Calculated properties

crystal, symmetry, system, functional, remark, result, experiment
RbCuZnS2, Cmme, -, DD-r²SCANH, -, calculated lowest direct bandgap 3.844 eV, -
monoclinic NiAgCu2, P2/m, -, DFT-PBEsol, without LO-TO splitting, top zone-centre optical mode 272 cm^-1, -
tetragonal UCu2Si2, P4/nmm, "(100) biaxial strain, ε = +2%", DFT-PBEsol, -, density of electronic states g(E) within roughly 0.2 eV on either side of the Fermi level 1.576 states/eV per atom; degree of spin polarisation around E_F 79.56 %; max. atomic spin moment m_s 1.933 μB; strain energy 7.507 meV per atom; mean in-plane stress (negative in compression) 3.769 GPa, "unstrained UCu2Si2 (I4/mmm): ordered moment = 2 μB (for U, neutron powder diffraction)"
Au2InPd7Sn2, Cm, -, SCAN+rVV10, doubtful: it includes the strain energy of another functional's geometry, enthalpy of formation -0.3 eV per atom, -
hexagonal titanium(IV) telluride (TiTe2), P63mc, -, DFT-HSE06, doubtful: it includes the strain energy of another functional's geometry, enthalpy of formation -0.8 eV per atom, TiTe2 (P-3m1): formation enthalpy = -50.9 kcal/mol
B2 TiCo, -, -, SevenNet-0 (machine-learned potential), -, shear modulus (VRH average) 32.15 GPa; VRH Young's modulus 90.73 GPa; elastic stiffness c11 191.1 GPa; elastic stiffness c12 160.1 GPa; elastic stiffness c44 52.18 GPa; Poisson's ratio ν_H in the Hill approximation 0.411, "shear modulus = 54 GPa, Young's modulus = 143 GPa, C11 = 203 GPa (rectangular parallelepiped resonance), C12 = 129 GPa (rectangular parallelepiped resonance), C44 = 68 GPa (rectangular parallelepiped resonance)"
monoclinic Cd3AsCl3, Pm, -, DFT-r2SCAN, -, "shear modulus (VRH average) 6.27 GPa; VRH Young's modulus 16.32 GPa; Poisson's ratio ν_H in the Hill approximation 0.301; speed of sound (longitudinal, polycrystalline) 2.364 km s⁻¹; transverse wave speed c_T in a polycrystalline solid 1.262 km s⁻¹", -
tetragonal VHfS4, I-4, "AFM, alternating (101) planes", DFT-PBEsol, -, max. atomic spin moment m_s 0.797 μB; energy relative to the solution obtained from ferromagnetic initial spins 14.87 meV per V atom, -
monoclinic CoCrRhSe4, Cm, FM configuration, MS-B86bl, -, calculated energy band gap 0.0 eV, -
monoclinic C12H12S4, P21/c, external pressure of 0.5 GPa, r²SCAN+D3(BJ), -, first-shell C bond distance (max.) 1.492 Å; relative change in volume ΔV/V_0 -3.250 %, -
VHfS2Se2, P-3m1, -, rev-vdW-DF2, -, net magnetic moment μ 0.2 Bohr magnetons per atom, -
2H-TaS2, P63/mmc, +0.5% biaxial strain in the (0001) plane, r²SCAN+D3(BJ), -, unit-cell parameter a 3.335 Å; cell parameter along the c axis 12.08 Å; theoretical density 6.991 g/cc; average nearest-neighbor distance 2.470 Å; min. S–1NN distance 2.470 Å; first-shell S bond distance (max.) 2.470 Å, "unstrained TaS2 (2H, P63/mmc): a = 3.315 Å; unstrained TaS2 (hexagonal, P63/mmc): density = 6.86 g/cm³"
rhombohedral CS14, R-3m, external pressure of 4.5 GPa, r²SCAN+D3(BJ)-ATM, -, cell volume per atom 21 Å3/atom, CS14 (R-3m) at ambient pressure: volume = 25.30 Å³/atom (diffraction)
rhombohedral Pt3Ni5, R3m, in the ferromagnetic phase, DFT (LDA), -, calculated energy band gap 0.0 eV, -
BaSrCaPbSe4, P-1, P2/m order, DFT-r2SCAN, -, calculated energy band gap 2.4 eV, -
tetragonal Cs2BaF4, I4/mmm, -, DFT-r2SCAN, -, calculated energy band gap 5.8 eV, -
cubic caesium hexafluoroiridate(IV) (Cs2IrF6), Fm-3m, -, SevenNet-0 (machine-learned potential), -, cell volume per atom 21 Å3/atom, "Cs2IrF6 (P-3m1): volume = 18.78 Å³/atom (296 K, diffraction)"
tetragonal Pt4NiHg, P4/mmm, lattice parameters set to Pt4NiZn values, DFT (LDA), -, net magnetic moment μ 0.1 Bohr magnetons per atom, -
cubic TiRuRhAl, F-43m, -, WC, -, density of electronic states g(E) within roughly 0.2 eV on either side of the Fermi level 0.073 states/eV per atom, -
cubic LiMnAu2, Fm-3m, -, DFT-PBEsol, doubtful, bulk modulus B_0 105 GPa, -
V4TaIr5, P4/mmm, -, optB88-vdW, -, density of electronic states g(E) within roughly 0.2 eV on either side of the Fermi level 1.068 states/eV per atom, -
hexagonal MoPt3, P63/mmc, -, MEAM (force field), -, bulk modulus B_0 272 GPa, -
TiPt2Se6, C2/m, -, r²SCAN+D3(BJ), -, unit-cell parameter a 13.22 Å; unit-cell edge length b 3.657 Å; cell parameter along the c axis 8.610 Å; theoretical density 7.564 g/cc; average nearest-neighbor distance 2.521 Å; conventional-cell β 105.8 degrees, -
monoclinic SrBiO3, -, under +1.5% shear between [100] and [010], DFT-r2SCAN, -, strain energy 0.696 meV per atom; σ_shear 0.961 GPa, -
orthorhombic RhSbTe, Pmn21, -, OFR2, -, calculated energy band gap 0.0 eV, -
tetragonal Sr2AlBiO6, I4/m, -, MS2, -, electron effective mass 0.35 m₀, -
ThSi2-type yttrium disilicide, -, -, r²SCAN+D3(BJ), -, density of electronic states g(E) within roughly 0.2 eV on either side of the Fermi level 0.399 states/eV per atom, -
PbGe3SSe3, Cm, -, DFT-PBEsol, without LO-TO splitting, top zone-centre optical mode 206 cm^-1, -
monoclinic Bi6Se5, C2/m, -, HSE12s+SOC, -, calculated energy band gap 0.0 eV, -
trigonal IrAg2CuAl4, P3m1, -, RPA@r²SCAN, -, enthalpy of formation -0.3 eV per atom, -
tetragonal YTiPt6, P4/mmm, -, DFT-HSE06, -, cell volume per atom 16 Å3/atom, -
cubic Li2RhGa, F-43m, "(001) biaxial strain, ε = -1.2%", DFT-PBEsol, -, theoretical density 5.946 g/cc; average nearest-neighbor distance 2.567 Å; min. Li–1NN distance 2.567 Å; first-shell Li bond distance (max.) 2.567 Å; out-of-plane strain ε_⊥ for the (001) orientation 1.575 %, -